Simulation summary

formula & symmetry & system & theory & remark & result & experiment \\
\hline
ZrPtS4 & P2/m, no. 10 & - & PBE+rVV10L & - & hole mass (harmonic mean over directions) 0.511 m_e & - \\
Al3PAs2 & I-4m2, no. 119 & - & PBE+D3(BJ) & - & shear modulus (Hill average) 42.58 GPa; Young's modulus (Hill average) 108.1 GPa; elastic constant C11 144.0 GPa; elastic constant C12 31.73 GPa; elastic constant C13 59.17 GPa & - \\
tetragonal La2CoO4 & I4/mmm, no. 139 & collinear AFM, moments changing sign from one (101) plane to the next & DFT-PBE & doubtful: the average over energy may be far from the value at the Fermi level itself, and can even change the other way & density of states within about 0.4 eV of the Fermi level 0.350 states/eV per atom & - \\
Ni2B2O5 & P-1, no. 2 & - & PBE+U & - & volume 9.6 Å³ per atom & - \\
rock-salt HfN & Fm-3m & - & DFT-r2SCAN & - & volume 11.5 Å³ per atom & volume = 11.53 Å³/atom (diffraction) \\
InAlAsBi & R3m, no. 160 & in the InAlAsSb lattice & B3LYP & - & calculated band gap 0.36 eV & - \\
ordered Cd0.5Zn0.5S & P3m1, no. 156 & - & HSE06@PBE & - & calculated band gap 2.36 eV & - \\
VWN2 & Imm2 & +2% biaxial strain in the (010) plane, other dimensions held & rev-vdW-DF2 & - & density of states within about 0.2 eV of the Fermi level 0.543 states/eV per atom; mean Fermi velocity 3.622 10⁵ m/s & - \\
GaAlP2 & Cm & - & DFT (LDA) & - & density 3.322 g/cm³; mean distance to the nearest neighbour 2.339 Å; lattice constant a 19.83 Å; lattice constant b 3.818 Å; lattice constant c 6.285 Å; β of the conventional cell 90.00 ° & - \\
Nb3W3C5 & Cm, no. 8 & - & PET-OMat-S (machine-learned potential) & - & lowest optical phonon at the zone centre (negative if imaginary) 77.71 cm⁻¹ & - \\
BiSb & Fm-3m & - & WC & doubtful: it includes the strain energy of another functional's geometry & energy relative to the R3m structure 24.43 meV/atom & - \\
LiPbN & P4_2/mmc, no. 131 & - & PET-MAD-S 1.6 (machine-learned potential) & - & lowest optical phonon at the zone centre (negative if imaginary) -170.3 cm⁻¹ & - \\
FeCo2Pt2 & I4/mmm, no. 139 & - & EAM (force field) & doubtful: it relaxed to a cell whose proportions differ from the given one's by over 8%; without LO-TO splitting & highest zone-center phonon 297 cm⁻¹ & - \\
ordered Sc0.25In0.5Al0.25N & C2/m, no. 12 & - & DFT-r2SCAN & - & formation energy -0.74 eV per atom & - \\
Ga & Cmce, no. 64 & ε_biax = +0.5% in the (100) plane & SevenNet-0 (machine-learned potential) & doubtful: it relaxed to a cell whose proportions differ from the given one's by over 8% & volume 20.3 Å³ per atom & unstrained Ga (Cmce): volume = 19.59 Å³/atom (diffraction) \\
Ta2HfSi6 & C222, no. 21 & - & DFT-PBE & - & density of states within about 0.2 eV of the Fermi level 0.216 states/eV per atom & - \\